Computed values

formula & space group & system & functional & remark & result & expt. \\
\hline
HfZrO4 & Pc & - & DFT-LDA & - & calculated energy band gap 3.84 eV & - \\
orthorhombic C4 Cr3 V1 & Pmmm, #47 & - & PET-OMat-S (machine-learned potential) & without LO-TO splitting & ω_max(Γ) 695 1/cm & - \\
rhombohedral As1 K4 P1 Zn1 & R3m, #160 & uniaxial ε_[11-20] = +3%, ε⊥ = 0 & r2SCAN meta-GGA & - & average nearest-neighbor distance 2.866 Å; shortest Zn–neighbor distance in the first coordination shell 2.195 Å; distance from Zn to its farthest first-shell neighbor 2.292 Å & - \\
tetragonal Cd1 Mg4 O5 & I4/m, #87 & - & PBE+D3(BJ) & - & effective mass of electrons 0.29 m_e & - \\
monoclinic S2 Se1 Zn3 & Cm, #8 & - & DFT (PBEsol) & - & effective mass of electrons 0.15 m_e & - \\
hexagonal As1 B1 & P63/mmc, #194 & - & rVV10 & - & density 3.773 g cm⁻³; average nearest-neighbor distance 1.961 Å; lattice parameter a 3.397 Å; cell length c 7.553 Å; average As-site bond length (3 nearest neighbors) 1.961 Å & As1 B1 (F-43m): density 5.22 g/cm³ \\
tetragonal Co2 Si2 Zr1 & I4/mmm, #139 & -2.25% [110] uniaxial strain & SevenNet-0 (machine-learned potential) & - & total energy per atom referenced to zero strain 3.785 meV atom⁻¹; axial stress under uniaxial loading (tensile positive) -4.103 GPa & - \\
trigonal Cr1 Hf1 N3 Zr1 & P3m1, #156 & - & MACE-MPA-0 (machine-learned potential) & - & shear modulus (VRH average) 112.2 GPa; E_VRH 289.7 GPa; elastic stiffness constant C11 396.9 GPa; elastic stiffness constant C12 164.1 GPa; elastic stiffness constant C13 152.7 GPa; elastic stiffness constant C33 354.5 GPa & - \\
monoclinic Ge2 Hf1 O8 Zr1 & C2/m, #12 & - & MACE-MPA-0 (machine-learned potential) & - & shear modulus (VRH average) 100.3 GPa; E_VRH 256.9 GPa & - \\
monoclinic Ge4 S1 Se3 & Pm, #6 & - & HSE06 hybrid DFT & - & calculated smallest valence-to-conduction band gap at the same k-point 1.579 eV & - \\
orthorhombic Ge1 O8 Si2 Ti1 & Immm, #71 & - & r²SCAN+rVV10 & - & calculated energy band gap 2.14 eV & - \\
delta′-Ti2N & I41/amd, #141 & - & LAK & - & near-Fermi-level density of states (DOS, window half-width ≈ 0.2 eV) 0.400 states/eV per atom & - \\
orthorhombic Au1 Cu1 Sn2 & Pnnm, #58 & - & DFT (PBE) & - & distance from Au to its farthest first-shell neighbor 2.868 Å & - \\
hexagonal CdTe & P63mc, #186 & - & r2SCAN meta-GGA & - & lowest optical phonon frequency at Γ (imaginary shown as negative) 29.55 1/cm & - \\
h-BN & P63/mmc, #194 & -1% [11-20] uniaxial strain & HSE06@PBE & - & calculated smallest valence-to-conduction band gap at the same k-point 4.874 eV & BN (hexagonal (layered), P63/mmc): smallest direct gap 6.42 eV (film, 300 K, photocurrent excitation spectroscopy) \\
beta-HGaO2 & Pmn21, #31 & +2% (001) biaxial strain & r2SCAN meta-GGA & - & calculated energy band gap 3.68 eV & HGaO2 (α, orthorhombic, Pnma): optical gap 5.27 eV (direct allowed, sol-gel film on quartz annealed at 300 C, UV-VIS absorption) \\
cubic B6 Ba1 & Pm-3m, #221 & -3.6% (110) biaxial strain & DFT (PBEsol) & - & volume 10.3 A^3/atom & unstrained B6 Ba1 (Pm-3m): volume 11.11 Å³/atom (diffraction) \\
tetragonal Ca1 O6 Pb1 Zr2 & I-42m, #121 & lattice parameters set to SrPbZr2O6 values & r2SCAN meta-GGA & - & effective mass of electrons 0.49 m_e & - \\
Nb1 S1 Se1 & - & isolated sheet & DFT (PBEsol) & doubtful & workfunction 5.88 eV & - \\
trigonal Ge1 Sn2 Te3 & P-3m1, #164 & +1.6% (10-10) biaxial strain & DFT (PBEsol) & - & cell length c 10.84 Å; density 6.480 g cm⁻³; average nearest-neighbor distance 3.059 Å; shortest Te–neighbor distance in the first coordination shell 2.983 Å; distance from Te to its farthest first-shell neighbor 3.151 Å; out-of-plane strain ε⊥ for the (10-10) orientation -1.259 % & - \\
hexagonal Cl2 Mo1 N2 W1 & P-6m2, #187 & under 5 GPa & DFT-LDA & - & near-Fermi-level density of states (DOS, window half-width ≈ 0.2 eV) 0.610 states/eV per atom & - \\
LiNbO3-type MgSiO3 & - & uniaxial ε_[0001] = +3%, ε⊥ = 0 & MACE-MPA-0 (machine-learned potential) & - & total energy per atom referenced to zero strain 8.337 meV atom⁻¹; axial stress under uniaxial loading (tensile positive) 9.955 GPa & - \\
orthorhombic Cd2 Pd1 Zn1 & Pmm2, #25 & - & DFT (PBE) & - & near-Fermi-level density of states (DOS, window half-width ≈ 0.2 eV) 0.309 states/eV per atom; mean Fermi velocity ⟨vF⟩ 9.598 10⁵ m/s & - \\
hexagonal Mo1 S4 Zr1 & P-6m2, #187 & - & PBE+D3(BJ) & - & formation enthalpy -1.15 eV per atom & - \\